Calculated properties

When SrAg5 (space group P6/mmm) is calculated with r2SCAN meta-GGA, the intrinsic resistivity at 300 K is 8 μΩ·cm. We ran vdW-DF-cx on Tb4CdO4Cl6 (space group P-3m1) (remark: 4f moments left out) and found that its total magnetic moment per atom is 0.0 μB per atom. We ran r²SCAN+rVV10 on Lu2AsO4(N3) (space group P-1) and found that its total magnetic moment per atom is 0.0 μB per atom. When WOSBr (space group C2) is calculated with r²SCAN+rVV10, the ΔEf is -1.3 eV/atom. We ran r2SCAN meta-GGA on In2NbS2 (space group R3m) (wavelength: 633, thickness: 10) and found that its minimum plasma energy over polarizations is 1.70 eV, its ωp,mid/ωp,max (principal values) is 1, its energy width ΔE of the transparent range above the lowest plasmon resonance is 0.00 eV, its reflectivity R(λ = 633 nm) is 63 %, its plasmonic figure of merit −ε′/ε″ at 633 nm is 0.71 and its L* is 74. When Cs2CaF4 (space group I4/mmm) is calculated with r2SCAN meta-GGA, the calculated direct band gap is 7.16 eV. We ran r²SCAN+rVV10 on Cs3LiAuI5 (space group P1) and found that its mean atomic volume is 41 Å^3/atom. When PdAsS (space group Pmn2_1) is calculated with GGA-PBEsol, the logarithmic average phonon frequency ω_log is 18.8 meV, the λL (clean limit) is 58 nm, the coherence length ξ of the defect-free superconductor is 228 nm, the relative spread of the superconducting gap Δk across the Fermi surface is 40 % and the electron–phonon coupling constant times mean square phonon energy is 306 meV². We ran r2SCAN meta-GGA on MgIrGe (space group Pnma) and found that its total magnetic moment per atom is 0.0 μB per atom. When NaAg3O2 (Ibam) is measured, the volume is 16.00 Å³/atom (diffraction). We ran HSE06 hybrid DFT on NaAg3O2 (space group Ibam) and found that its mean atomic volume is 16 Å^3/atom. When Rh2IrZnAl2 (space group P4/mmm) is calculated with r2SCAN meta-GGA, the D_calc is 10.80 g cm⁻³, the energy above the convex hull of competing phases is -13 meV per atom, the cohesive energy is 5.39 eV/atom and the total density of states (TDOS) at EF is 0.20 per eV per atom. When LuScAu2Ge2 (space group P3m1) is calculated with r2SCAN meta-GGA, the ΔEf is -0.8 eV/atom. When La2Al2I (space group P6_3/mmc) is calculated with r2SCAN meta-GGA, the ρph(300 K) along the best-conducting direction (r2SCAN) is 23.05 μΩ·cm. When TbFe2B2 (space group I4/mmm) is calculated with r2SCAN meta-GGA, the mean atomic volume is 12 Å^3/atom. When TaTc2Ga (space group Fm-3m) is calculated with GGA-PBEsol, the total magnetic moment per atom is 0.0 μB per atom. When PtPb2 (space group Pa-3) is calculated with a learned potential, harmonic, on a structure that the potential relaxed and DFT didn't, the MLIP-predicted lowest ω_opt(Γ) (< 0 if imaginary) is 26 1/cm, the highest Γ-point phonon frequency without LO-TO splitting (machine-learning potential) is 143 1/cm, the lowest phonon frequency at cell-doubling wavevectors from a machine-learning potential (negative if imaginary) is 22 1/cm, the most negative phonon frequency (MLIP, 0 if no imaginary modes) is 0 1/cm, the phonon ω_max (MLIP) is 143 1/cm and the mean phonon frequency ⟨ω⟩ (MLIP) is 83 1/cm. When alpha-lanthanum metaborate is calculated with r²SCAN+rVV10, the min. optical phonon freq. is 109 1/cm, the maximum phonon frequency ω_max at Γ (with NAC) is 1559 1/cm, the combined spectral width of the hyperbolic regions is 738 1/cm and the wavenumber of the lowest infrared-active vibration is 146 1/cm. We ran r²SCAN with independent particles and HSE06's gap, where absorption reaches 1 per μm on Cs2Cd(SeO3)2 (space group R-3m) (remark: by direct transitions alone, 0.44 eV above the indirect gap) and found that its absorption onset (α = 1 μm⁻¹) is 5.76 eV. When LiMg2In2 (space group R-3m) is calculated with r²SCAN+rVV10, from the optical spectrum, the Drude plasma frequency is 7.17 eV. Experimentally, ErH2 (Fm-3m) has a density of 8.36 g/cm³ (fluorite). We ran r2SCAN meta-GGA on beta-erbium dihydride (space group Fm-3m) and found that its D_calc is 8.49 g cm⁻³, its energy above the convex hull of competing phases is -27 meV per atom and its total density of states (TDOS) at EF is 0.20 per eV per atom. We ran r²SCAN+D4, harmonic on Ti(SCN)2Cl2 (space group P-1) and found that its min ω_opt(Γ) (r2SCAN, < 0 if imaginary) is 46 1/cm, its frequency of the top phonon branch at Γ at the r2SCAN level, ignoring LO-TO splitting is 2082 1/cm, its softest cell-doubling zone-boundary phonon in r2SCAN (imaginary frequencies given as negative) is 25 1/cm, its frequency of the most unstable phonon mode from r2SCAN (negative, or 0 if all modes are stable) is 0 1/cm, its highest phonon frequency calculated with r2SCAN is 2156 1/cm and its average phonon frequency ⟨ω⟩ calculated with r2SCAN is 416 1/cm. We ran r2SCAN meta-GGA on LiBa2NpO6 (space group I4/m) and found that its D_calc is 6.94 g cm⁻³ and its cohesive energy is 5.65 eV/atom. We ran r2SCAN meta-GGA on Sc2SnC MAX phase and found that its solar absorption efficiency of a flat surface is 47 %, its plasmonic figure of merit −ε′/ε″ at 633 nm is 0.19, its reflectivity R(λ = 633 nm) is 57 %, its T_vis (daylight, 10 nm thick film) is 33 %, its reflectance difference between polarizations at 633 nm is 27 points and its average interband ε2 from 800 to 2500 nm is 11.8. We ran DD-r²SCANH on K3S3Cl (space group Ama2) and found that its bandgap difference (lowest direct − fundamental, DD-r2SCANH) is 0.01 eV. When ZnNiF6 (space group R-3) is calculated with r²SCAN+U, the lowest directional κL at room temperature (r2SCAN, phonon BTE) is 5.73 W m⁻¹ K⁻¹, the ratio of largest to smallest principal lattice thermal conductivity at room temperature from the phonon Boltzmann equation at the r²SCAN level is 1.39, the mean relative phonon linewidth at room temperature (r2SCAN) is 2.6 %, the largest principal value of the r2SCAN BTE lattice thermal conductivity tensor at room temperature is 7.97 W m⁻¹ K⁻¹, the cutoff MFP giving half of the total lattice thermal conductivity at room temperature by the BTE with the r2SCAN meta-GGA is 23.7 nm and the mean κ_lat at room temperature with no phonon–isotope scattering (r2SCAN phonon BTE) is 6.52 W m⁻¹ K⁻¹. When potassium lanthanum tetrafluoride (KLaF4) (space group P4/mmm) is calculated with r2SCAN meta-GGA, the electronic contribution to the dielectric constant is 2.22, the min. optical phonon freq. is 121 1/cm and the frequency of the highest phonon mode is 412 1/cm. We ran r2SCAN meta-GGA on Cs2Tl2V2O7 (space group P3m1) and found that its D_calc is 5.60 g cm⁻³, its energy above the convex hull of competing phases is 48 meV per atom and its cohesive energy is 4.83 eV/atom. When half-Heusler yttrium platinum bismuth is calculated with r2SCAN meta-GGA (remark: only rough, in a semimetal), the ωp,mid/ωp,max (principal values) is 1. As measured, RbH (fcc) has a formation enthalpy of -52.3 kJ/mol. When rubidium hydride (RbH) (space group P6_3/mmc) is calculated with HSE06 hybrid DFT, the ΔEf is -0.2 eV/atom. When K2Ag3BH4 (space group P3m1) is calculated with r²SCAN+rVV10, the mean atomic volume is 18 Å^3/atom. We ran r²SCAN+rVV10 on K3AgBr4 (space group R3m) (remark: without LO-TO splitting) and found that its ω_max(Γ) is 148 1/cm. When IrTe (space group R-3m) is calculated with r2SCAN meta-GGA, the ΔEf is 0.1 eV/atom.